Simulation summary

Q: What does r2SCAN give for orthorhombic YbTaB₂ (space group No. 38)?
A: The density is 11.23 g/cm³, the energy above competing phases is 252 meV/atom, the cohesive energy is 5.97 eV/atom and the states at Fermi level is 0.83 per eV per atom.

Q: What does r2SCAN give for tetragonal MnCoRuP (space group No. 129)?
A: The volume is 11.8 Å³/atom.

Q: What does r2SCAN give for Ag2TeI6 (space group Cc)?
A: The net magnetic moment is 0.00 μB/atom.

Task: estimate the r2SCAN+U result for monoclinic Li₆Mn₃O₂F₈ (space group No. 6).
Answer: density 3.31 g/cm³ and energy above competing phases 70 meV/atom

Q: What does r2SCAN+rVV10 give for tetragonal Ba₅O₄S (space group No. 87)?
A: The net magnetic moment is 0.00 μB/atom.

Q: What does r2SCAN give for cubic Li₂ZrAu (space group No. 216)?
A: The density is 7.38 g/cm³, the energy above competing phases is 139 meV/atom, the cohesive energy is 3.31 eV/atom and the states at Fermi level is 0.84 per eV per atom.

Task: estimate the PBE result for D019 ZrNi₃.
Answer: volume 13.2 Å³/atom
Measurements on ZrNi3 (P63/mmc) find a volume of 13.27 Å³/atom (diffraction).

Task: estimate the r2SCAN result for cubic TaZn₃ (space group No. 221) (spin-unpolarized).
Answer: volume 14.7 Å³/atom

Q: What does r2SCAN+U give for Cu2FeCrO4 (space group P2/m)?
A: The formation energy is -1.50 eV/atom.

Task: estimate the r2SCAN result for ZrVSb (space group I4/mmm).
Answer: net magnetic moment 0.00 μB/atom

Task: estimate the PBE result for cubic MnCo₄Ga₃ (space group No. 229).
Answer: largest atomic moment 2.92 μB, magnetisation 0.54 T, size of the spin polarisation at Fermi level 29 % and lead of parallel spins over the best other order 66 meV per magnetic atom

Q: What does the RPA on formation and cohesion (on PBEsol's orbitals) give for cubic NiAs₂ (remark: from grey As)?
A: The formation energy by the RPA is -0.26 eV per atom.

Q: What does r2SCAN give for LuRuRhSn (space group F-43m)?
A: The density is 12.06 g/cm³, the energy above competing phases is -23 meV/atom, the cohesive energy is 5.55 eV/atom and the states at Fermi level is 0.12 per eV per atom.

Task: estimate the r2SCAN+U result for monoclinic NiMnF₆ (space group No. 12).
Answer: density 3.85 g/cm³ and energy above competing phases 13 meV/atom

Task: estimate the PBE result for rhombohedral AgYS₂ (space group No. 166).
Answer: formation energy -1.35 eV/atom

Task: estimate the HSE06 result for orthorhombic Pb₂CdCl₆ (space group No. 26).
Answer: computed band gap 3.50 eV

Q: What does r2SCAN give for rhombohedral Fe₃Co (space group No. 166)?
A: The largest atomic moment is 2.95 μB, the magnetisation is 2.49 T, the size of the spin polarisation at Fermi level is 30 % and the lead of parallel spins over the best other order is 157 meV per magnetic atom.
In experiments on Fe3Co (phase not stated), the saturation magnetisation is 2.504 T (298 K).

Task: estimate the r2SCAN+U result for Fe3O4 (space group Cmc21).
Answer: density 5.55 g/cm³ and energy above competing phases 96 meV/atom
As measured, Fe3O4 (Fd-3m) has a density of 5.21 g/cm³ (given as specific gravity).

Task: estimate the r2SCAN+rVV10 result for LuCuSe2 (space group P3m1).
Answer: density 7.52 g/cm³, energy above competing phases 14 meV/atom and cohesive energy 4.88 eV/atom
Experimentally, LuCuSe2 (trigonal, P-3) has a density of 7.35 g/cm³ (X-ray).

Task: estimate the r2SCAN result for cubic Cu₃MnFeS₄ (space group No. 216).
Answer: formation energy -0.53 eV/atom

Task: estimate the r2SCAN+D4 result for orthorhombic YbOBr (space group No. 59).
Answer: formation energy -2.83 eV/atom

Task: estimate the r2SCAN+U result for cubic Cs₂ZnVF₆ (space group No. 225) (remark: the magnetic order is undecided).
Answer: largest atomic moment 2.34 μB, magnetisation 0.23 T and lead of parallel spins over the best other order 0.0 meV per magnetic atom

Task: estimate the r2SCAN+rVV10 result for rhombohedral AgInSe₂ (space group No. 166).
Answer: formation energy -0.48 eV/atom
In experiments on AgInSe2 (I-42d), the formation enthalpy is -241.8 kJ/mol.

Task: estimate the r2SCAN+rVV10 result for tetragonal BaPdSi₂O₆ (space group No. 139).
Answer: density 4.67 g/cm³, energy above competing phases 21 meV/atom and cohesive energy 6.01 eV/atom

Q: What does PBE give for marcasite LiO₂ (compare: mixture)?
A: The volume in PBE is 8.95 Å³ per atom, the formation energy in PBE is -0.914 eV per atom and the largest moment on an atom in PBE is 0.00 μB.
As measured, it has a volume of 9.61 Å³/atom (diffraction).

Q: What does r2SCAN give for orthorhombic TiTa₃B₂N₂ (space group No. 38)?
A: The shear modulus is 187 GPa and the Young's modulus is 467 GPa.

Q: What does rev-vdW-DF2 give for rhombohedral CaThSi₂Se₆ (space group No. 146)?
A: The volume is 27.9 Å³/atom.

Task: estimate the PBE result for calcite LuBO₃ (space group No. 167).
Answer: formation energy -3.05 eV/atom

Task: estimate the r2SCAN result for Rb2AlNbO5 (space group P-6m2).
Answer: formation energy -2.71 eV/atom

Task: estimate the r2SCAN+rVV10 result for TlCu2Br3 (space group Cmcm).
Answer: bulk modulus 25 GPa

Q: What does the RPA on formation and cohesion (on PBEsol's orbitals) give for CeSi2 (space group P6/mmm)?
A: The formation energy by the RPA is -0.65 eV per atom.
Experimentally, CeSi2 (I41/amd) has a formation enthalpy of -50 kcal/mol (298 K).

Q: What does r2SCAN give for cubic Fe₂CoPd (space group No. 225)?
A: The net magnetic moment is 2.15 μB/atom.